Computed values

Calculations on C8H7BrO2 in P-1 with HSE06+D3 (remark: doubtful) yield a directionally averaged hole effective mass (harmonic mean) of 3.613 mₑ.
Calculations on Co2Pt7 in P-31m with MACE-MPA-0 (machine-learned potential) yield a heat of formation of -0.05 eV atom⁻¹.
With rVV10, we obtain for RuN3O3Cl in P6_3mc a directionally averaged hole effective mass (harmonic mean) of 2.098 mₑ, a modulus of rigidity (Hill average) of 4.03 GPa, a VRH Young's modulus of 11.00 GPa, a c11 of 21.34 GPa and a c12 of 9.35 GPa.
Calculations on Ta7Co in Pm-3 with PBEsol+DMFT yield a largest long-lived d-shell local moment in the paramagnetic state of 0.188 μB, a largest unscreened (instantaneous) d-shell local moment of 1.551 μB and a quasi-particle mass in units of the bare band mass of 1.061.
Calculations on Li2MgHgN2 in R3m with LDA yield a calculated band gap of 0.00 eV.
Calculations on Pd7Tl in Fm-3m (on the lattice of Pd7Al) with PBEsol yield a DOS within ~0.2 eV of EF of 1.305 states/eV per atom.
Calculations on Sc5SiSe4S in C2/m (-3% equibiaxial strain in (001)) with r2SCAN yield a distance from Si to its farthest first-shell neighbor of 2.665 angstrom and a strain component in the direction normal to (001) of 1.566 %.
Calculations on CaN6 in Fddd with SCAN yield a calculated band gap of 3.88 eV.
Calculations on In3AlP3As in Cm (-1.2% equibiaxial strain in (010)) with LDA yield a calculated band gap of 0.89 eV.
With OFR2, we obtain for Na2YSbO4 in P2/m an average volume per atom of 13.8 A^3/atom.
With mBEEF, we obtain for LaMn2GeSi in I4mm (spins alternating (001) planes) a magnetic moment of 0.00 μB/atom.
Calculations on In2Al4P3Sb3 in P3m1 (-1% equibiaxial strain in (0001)) with SG4 yield an average volume per atom of 25.7 A^3/atom.
With r2SCAN, we obtain for Y2O3 in R-3c a heat of formation of -3.89 eV atom⁻¹. Measurements on Y2O3 (C-type, Ia-3) find a formation enthalpy of -1905 kJ/mol.
With rVV10, we obtain for HfMoSe3Te in P3m1 a lowest zone-center optical phonon frequency (negative if imaginary) of 24.70 cm-1.
Calculations on Cu2MnGa in Fm-3m (spin-parallel state) with r2SCAN (remark: doubtful) yield a magnetic moment of 1.04 μB/atom.
Calculations on SnPtS2Te2 in Imm2 (+2% [010] uniaxial strain, lateral dimensions fixed) with HSE06 (remark: doubtful) yield a calculated direct gap Eg,dir of 0.285 eV.
Calculations on FeIr2 in Fmmm with PBEsol yield a DOS within ~0.4 eV of EF of 1.145 states/eV per atom, a largest on-site spin moment of 2.026 μB and an atomic orbital magnetic moment (most magnetic element) of 0.070 μB.
With HSE06, we obtain for Cd2Hg3S2Se3 in Cm (-3.6% biaxial strain in the (100) plane, other dimensions held) a calculated direct gap Eg,dir of 0.730 eV.
Calculations on HfAu2 in I4/mmm (external pressure of 3 GPa) with PBEsol (remark: without LO-TO splitting) yield a highest-frequency Γ mode without LO–TO splitting of 154 cm-1.
With r2SCAN+D3(BJ)-ATM, we obtain for C10H10Cl2HgN6O2 in P-1 a heat of formation of -0.27 eV atom⁻¹.
With MACE-MPA-0 (machine-learned potential), we obtain for cubic inverse perovskite Sr3SiO a heat of formation of -1.35 eV atom⁻¹.
With r2SCAN+D3(BJ), we obtain for NbMo3S2Se6 in P3m1 a DOS within ~0.4 eV of EF of 0.207 states/eV per atom.
Calculations on LiGaCl4 in I-4 (external pressure of 0.5 GPa) with HSE06 (remark: doubtful: two programs disagree under PBEsol) yield an average volume per atom of 26.8 A^3/atom.
With PBEsol, we obtain for MnFe6Al5 in Cmmm ((001)-plane biaxial strain: -3%, cell clamped out of plane) a mean nearest-neighbour distance of 2.380 angstrom, a shortest Mn–X distance (X in the first shell) of 2.368 angstrom and a distance from Mn to its farthest first-shell neighbor of 2.381 angstrom.
With LAK, we obtain for C2H2Cl4 in P2_1/c (remark: doubtful: it includes the strain energy of another functional's geometry) a heat of formation of -0.38 eV atom⁻¹.
Calculations on SrLiTeF in P4/nmm with PBEsol yield a K0 of 43 GPa.
With DSH+SOC, we obtain for antifluorite Rb2O (external pressure of 0.5 GPa) a calculated direct gap Eg,dir of 5.089 eV.
With PBEsol, we obtain for Sr2ZrIrO6 in C2/m a magnetic moment of 0.06 μB/atom.
With GW (G0W0 from PBEsol), we obtain for Xe in Im-3m a calculated direct gap Eg,dir of 9.516 eV. When Xe (Fm-3m) is measured, the optical gap is 8.36 eV (n=1 exciton in VUV absorption).
Calculations on HfGeO4 in Cmmm ((100)-plane biaxial strain: -3.6%, cell clamped out of plane) with HSE06 yield a mean nearest-neighbour distance of 1.891 angstrom, a shortest O–X distance (X in the first shell) of 1.859 angstrom and a distance from O to its farthest first-shell neighbor of 2.013 angstrom.
With CAM-B3LYP, we obtain for wurtzite-stannite Cu2CdGeS4 (+0.5% equibiaxial strain in (010)) a calculated direct gap Eg,dir of 4.543 eV. Experiment gives unstrained Cu2CdGeS4 (orthorhombic, Pmn21) a band gap of 2.05 eV.
With r2SCAN, we obtain for RuNi2Pt2Pd in P4mm (remark: doubtful) a ΔE relative to the I-4m2 configuration of -1.621 meV/atom.